DFT results

Calculations on monoclinic ordered Sn$_{0.5}$Si$_{0.5}$O$_2$ (space group #4) with DFT (PBEsol) yield a bulk modulus of 25 GPa.
Calculations on AlBN2 (space group P3m1) with hybrid DFT (HSE06) yield a theoretical widest gap near the Fermi level of 5.497 eV and a theoretical gap between filled and empty levels of 5.497 eV.
With DFT (PBEsol), we obtain for a neutral Mn monovacancy in cubic Mg3 Mn1 O4 (space group #221) (32-atom cell) (remark: doubtful: the moment doesn't fit the electron count, so bands are partly filled on this k-mesh) a net spin moment of the cell of 3.164 μB and a largest spin moment on one atom of 4.129 μB.
With DFT (LDA), we obtain for As substituting for S (next to 3 Nb) in NbMoSSe3 (space group P3m1) (1 in 6) (remark: doubtful: it includes the strain energy of another functional's geometry) a substitution energy of 2.32 eV.
Calculations on MnP-type PdSi (space group #62) with PW91 yield a density of states within about 0.2 eV of the Fermi level of 0.239 states/eV per atom.
With r2SCAN+D3(BJ), we obtain for a nanosheet of trigonal Se2 V1 (space group #164) (3 layers) a mean distance to the nearest neighbour of 2.468 Å, a height between the outermost atoms of 15.48 Å and a mean spacing of the layers of 6.180 Å.
With DFT (PBEsol), we obtain for Mg substituting for Sc in rhombohedral ordered Sc$_{0.4}$In$_{0.2}$Al$_{0.4}$N (space group #166) (25% Mg) (remark: doubtful) a net spin moment of the cell of 0.231 μB and a largest spin moment on one atom of 0.091 μB.
With MACE-MPA-0 (machine-learned potential), we obtain for a neutral interstitial H atom in hexagonal Gd$_2$O$_3$ (30-atom cell, O-rich) a formation energy of 0.42 eV.
With DFT (PBE), we obtain for rhombohedral In1 O3 Sc1 (space group #161) a theoretical band gap of 3.09 eV.
Calculations on P substituting for O in a sheet of Cd1 H2 O2 (25% P) with DFT (LDA) (remark: doubtful) yield a net spin moment of the cell of 0.143 μB and a largest spin moment on one atom of 0.049 μB.
With DFT (PBEsol), we obtain for the (110) surface of RuNiAl2 (space group P4/mmm) (8.4 Å film) a surface energy of 2.18 J/m2.
With DFT (r2SCAN), we obtain for H substituting for O (site 3 of 6) in Ta3NbO10 (space group Amm2) (1 in 20) (remark: doubtful: it includes the strain energy of another functional's geometry) a substitution energy of 5.08 eV.
Calculations on Li substituting for Cd (next to 1 S and 3 Se) in trigonal ordered Cd$_{0.5}$Zn$_{0.5}$S$_{0.75}$Se$_{0.25}$ (space group #156) (1 in 8) with PBE+D3 (remark: doubtful: the moment doesn't fit the electron count, so bands are partly filled on this k-mesh) yield a net spin moment of the cell of 0.556 μB and a largest spin moment on one atom of 0.125 μB.
With DFT (PBE), we obtain for the (111) surface of Tl2WCl6 (space group Fm-3m) (11.6 Å film) a work function of 4.47 eV.
With DFT (PBE), we obtain for the (100) surface plane of β-Ga$_2$O$_3$ (18.2 Å film) an electron affinity of 5.00 eV. Measurements on it find an electron affinity of 4 eV (single crystal, (100) face, photoemission spectroscopy).
With DFT (PBEsol), we obtain for Na substituting for Li in B1 LiH (1 in 27) a theoretical widest gap near the Fermi level of 2.867 eV and a theoretical gap between filled and empty levels of 2.867 eV.
With WC, we obtain for the (11$\bar{2}$0) surface plane of rhombohedral ordered Ta$_{0.5}$Nb$_{0.5}$C (space group #166) (9.4 Å film) (remark: doubtful) a density of states within about 0.2 eV of the Fermi level of 0.375 states/eV per atom.
With DFT (LDA), we obtain for tetragonal Ir1 O2 (space group #136) a volume of 10.3 Å³/atom. Experimentally, it has a volume of 10.68 Å³/atom (diffraction).
With DFT (r2SCAN), we obtain for Br substituting for Se in tetragonal As3 Se1 Zr2 (space group #99) (1 in 4) a density of states within about 0.4 eV of the Fermi level of 0.247 states/eV per atom.
Calculations on Pb substituting for Pt (next to 3 Fe, 1 Mo and 4 Sn) in MoFePt2Sn2 (space group R3m) (1 in 8) with SevenNet-l3i5 (machine-learned potential) yield a substitution energy of 3.16 eV.
Calculations on a nanosheet of tetragonal Cd1 Mo1 O6 Te1 (space group #113) (1 layer) with PBE+D3(BJ) yield a formation energy of -1.52 eV/atom.
Calculations on a neutral W vacancy in NbWSe4 (space group P-6m2) (24-atom cell) with GFN1-xTB (tight binding) yield a density of states within about 0.4 eV of the Fermi level of 0.895 states/eV per atom.
With DFT (PBEsol), we obtain for Pb substituting for As in rhombohedral As1 Au3 S3 (space group #161) (1 in 4) a lattice constant a of 10.47 Å, a lattice constant c of 9.224 Å, a mean distance from the doped site to its 3 nearest neighbours of 2.728 Å and a change in volume per atom of 1.141 %.
With DFT (PBEsol), we obtain for monoclinic Al2 Ga4 N3 P2 Sb1 (space group #6) a density of states within about 0.4 eV of the Fermi level of 0.158 states/eV per atom.